Computed values

PBEsol gives RbNaS (P4/nmm, tetragonal) (ε_[001] = +1%, uniaxial) a cell volume per atom of 27.3 Å^3/atom. Experiment gives unstrained RbNaS (P4/nmm) a volume of 27.78 Å³/atom (diffraction). HISS gives RhSn2 (I4/mcm, tetragonal) (-1% isotropic strain within the (001) plane) a cell volume per atom of 18.9 Å^3/atom. Measurements on unstrained RhSn2 (I4/mcm) find a volume of 19.37 Å³/atom (diffraction).